[PBE] CoNiO3 (R3c): net moment = 0.2 μB/atom
[HSE06@PBE] 2H β-GaSe, two-dimensional crystal, 3 monolayers: computed band gap = 2.0 eV; vs observed: GaSe (P63/mmc): band gap 3.5 eV (film, doped, 1 layer, 77 K, scanning tunnelling spectroscopy)
[PBE] ordered Ga0.5Al0.5P (R3m, rhombohedral): volume = 21 Å³/atom
[PBE] Al12Nb (Im-3, cubic) (remark: doubtful): density of states within about 0.4 eV of the Fermi level = 0.467 states/eV per atom
[PBEsol] ordered TiGe0.5Si1.5 (C2, monoclinic): computed band gap = 0.0 eV
[PBEsol] InTe, (110) film, about 13 Å thick, with Pb for the outermost In: density of states within about 0.2 eV of the Fermi level = 0.339 states/eV per atom
[PBE0@PBE] InSbTe3, two-dimensional crystal: computed band gap = 1.1 eV
[PBE+D3] ordered Sn0.2Si0.8C (R3m, rhombohedral), neutral tin-on-silicon antisite defect (site 4 of 4), pure-element reservoirs, 40-atom supercell (remark: doubtful: it includes the strain energy of another functional's geometry): defect formation energy = 3.0 eV